CaBe2Ge2-type SrPt2As2 (+1.5% uniaxial strain along [100]) was studied in DFT-PBE (remark: doubtful: the k-mesh, or the interpolation on it, may be too coarse), where its density of states N(E) averaged over approximately E_F ± 0.2 eV equals 0.608 states/eV per atom.
NbMoCo [Ima2] was studied in PW91, where its density of states N(E) averaged over approximately E_F ± 0.2 eV equals 1.101 states/eV per atom.
Within rSCAN, Nb3Sn [Pm-3m] is found to have a density of states N(E) averaged over approximately E_F ± 0.2 eV of 0.952 states/eV per atom.
Sc2GaP3 [P-6m2] was studied in DFT-PBEsol, where its density of states N(E) averaged over approximately E_F ± 0.2 eV equals 0.237 states/eV per atom.
Within SCAN, ordered Ta0.5Nb0.5N [Imm2] (+2% uniaxial strain along [001]) (remark: doubtful) is found to have a density of states N(E) averaged over approximately E_F ± 0.2 eV of 0.046 states/eV per atom.
Within DFT-PBE, Li4AgCuBi2 [R3m] is found to have a density of states N(E) averaged over approximately E_F ± 0.2 eV of 0.060 states/eV per atom.
Within DFT-PBEsol, NiAs-type IrSn [P63/mmc] is found to have a density of states N(E) averaged over approximately E_F ± 0.2 eV of 0.400 states/eV per atom, a mean Fermi velocity ⟨v_F⟩ of 7.432 10⁵ m/s, a direction-averaged ω_p of 6.280 eV, an unscreened plasma energy in the basal plane of 6.798 eV, an unscreened plasma frequency along c of 5.088 eV and a direction-averaged ρλ of 11.16 10⁻¹⁶ Ω m².
Within DFT-PBE, Ta5C2N3 [R-3m] (remark: doubtful) is found to have a density of states N(E) averaged over approximately E_F ± 0.2 eV of 0.358 states/eV per atom.
Within WC, TiW2N3 [I4/mmm] is found to have a density of states N(E) averaged over approximately E_F ± 0.2 eV of 0.535 states/eV per atom.
Ir7Ni [C2/m] (+2.4% biaxial strain in the (100) plane) was studied in DFT-PBEsol, where its density of states N(E) averaged over approximately E_F ± 0.2 eV equals 1.172 states/eV per atom, its strain energy per atom equals 35.54 meV/atom and its average in-plane stress (tensile positive) equals 16.30 GPa.
Within DFT (LDA), Hf4Nb [P-3m1] (at 1.5 GPa) is found to have a density of states N(E) averaged over approximately E_F ± 0.2 eV of 0.917 states/eV per atom.
YTe [P-6m2] was studied in DFT-PBEsol, where its density of states N(E) averaged over approximately E_F ± 0.2 eV equals 1.314 states/eV per atom and its mean Fermi velocity ⟨v_F⟩ equals 2.741 10⁵ m/s.
Within DFT-PBE, CsMoF3 [Pm-3m] is found to have a density of states N(E) averaged over approximately E_F ± 0.2 eV of 0.165 states/eV per atom, a degree of spin polarisation around E_F of 99.84 % and a largest single-site spin moment (m_max) of 4.116 μB.
W3Ag [P2/m] (at 5 GPa) was studied in rev-vdW-DF2, where its density of states N(E) averaged over approximately E_F ± 0.2 eV equals 0.632 states/eV per atom.
SnSi2CGe2 [Cm] (+2.4% biaxial strain in the (001) plane) was studied in DFT-PBE (remark: doubtful), where its density of states N(E) averaged over approximately E_F ± 0.2 eV equals 0.147 states/eV per atom.
Within AM05, CaCu5-type SrCu5 [P6/mmm] is found to have a density of states N(E) averaged over approximately E_F ± 0.2 eV of 0.482 states/eV per atom.
Within rSCAN, WMoO2S2 [P-6m2] (at 6 GPa) is found to have a density of states N(E) averaged over approximately E_F ± 0.2 eV of 0.112 states/eV per atom.
K3CoF6 [Fm-3m] was studied in DFT (LDA), where its density of states N(E) averaged over approximately E_F ± 0.2 eV equals 0.752 states/eV per atom, its degree of spin polarisation around E_F equals -100 % and its largest single-site spin moment (m_max) equals 3.146 μB.
GaBNP [Pm] (on the lattice of AlBNP) was studied in PBE+SOC, where its density of states N(E) averaged over approximately E_F ± 0.2 eV equals 0.088 states/eV per atom.
Ni [Fm-3m] was studied in DFT-PBEsol, where its density of states N(E) averaged over approximately E_F ± 0.2 eV equals 1.627 states/eV per atom, its mean Fermi velocity ⟨v_F⟩ equals 2.935 10⁵ m/s, its degree of spin polarisation around E_F equals -79.38 %, its G_VRH equals 111.1 GPa, its E_VRH equals 286.8 GPa and its second-order elastic constant C11 equals 320.3 GPa. Experiment gives it a shear modulus of 73 GPa (approximate, depends on sample preparation), a Young's modulus of 207 GPa and a C11 of 245 GPa (single crystal, 300 K).
Within DFT (LDA), GeSi7 [R3] is found to have a density of states N(E) averaged over approximately E_F ± 0.2 eV of 0.107 states/eV per atom.
Within SCAN, B20 RhGe [P213] (remark: doubtful) is found to have a density of states N(E) averaged over approximately E_F ± 0.2 eV of 0.180 states/eV per atom.
B2 RuAl [Pm-3m] (-2.4% biaxial strain in the (001) plane) was studied in DFT (LDA), where its density of states N(E) averaged over approximately E_F ± 0.2 eV equals 0.745 states/eV per atom and its mean Fermi velocity ⟨v_F⟩ equals 5.790 10⁵ m/s.
TaMoTe4 [P-6m2] (+1.2% biaxial strain in the (0001) plane) was studied in DFT-PBE, where its density of states N(E) averaged over approximately E_F ± 0.2 eV equals 0.527 states/eV per atom.
Sn2SiGe3 [P3m1] (-1% biaxial strain in the (0001) plane) was studied in r2SCAN+rVV10, where its density of states N(E) averaged over approximately E_F ± 0.2 eV equals 0.028 states/eV per atom.
Within DFT-PBEsol, LaFe2Ge2 [I4/mmm] is found to have a density of states N(E) averaged over approximately E_F ± 0.2 eV of 0.837 states/eV per atom.
Within DFT-PBE, NiBi2 [C2/m] (-2.4% biaxial strain in the (001) plane) is found to have a density of states N(E) averaged over approximately E_F ± 0.2 eV of 0.475 states/eV per atom, a strain energy per atom of 7.530 meV/atom and an average in-plane stress (tensile positive) of -2.081 GPa.
InGa2PBi2 [I-4m2] (+1.5% biaxial strain in the (001) plane) was studied in r2SCAN+rVV10, where its density of states N(E) averaged over approximately E_F ± 0.2 eV equals 0.085 states/eV per atom.
L11 NiCu [R-3m] (-2% biaxial strain in the (0001) plane) was studied in DFT-PBEsol (remark: doubtful), where its density of states N(E) averaged over approximately E_F ± 0.2 eV equals 0.786 states/eV per atom and its strain energy per atom equals 12.07 meV/atom.
TiTa2NbC4 [Cmmm] (+1.6% biaxial strain in the (001) plane, other dimensions held) was studied in DFT-PBE, where its density of states N(E) averaged over approximately E_F ± 0.2 eV equals 0.327 states/eV per atom, its strain energy per atom equals 12.24 meV/atom and its average in-plane stress (tensile positive) equals 10.87 GPa.
ordered Ge0.75Sn0.25 [P21/m] (-0.8% biaxial strain in the (001) plane) was studied in DFT-r2SCAN, where its density of states N(E) averaged over approximately E_F ± 0.2 eV equals 0.092 states/eV per atom, its strain energy per atom equals 1.544 meV/atom and its average in-plane stress (tensile positive) equals -1.061 GPa.
Within DFT-PBE, NiPt [R-3m] is found to have a density of states N(E) averaged over approximately E_F ± 0.2 eV of 1.426 states/eV per atom, a mean Fermi velocity ⟨v_F⟩ of 3.399 10⁵ m/s, a degree of spin polarisation around E_F of -63.74 % and a largest single-site spin moment (m_max) of 0.786 μB. When Ni0.5Pt0.5 (alloy, Fm-3m) is measured, the ordered moment is 0.28 μB (for Ni, magnetic diffuse neutron scattering).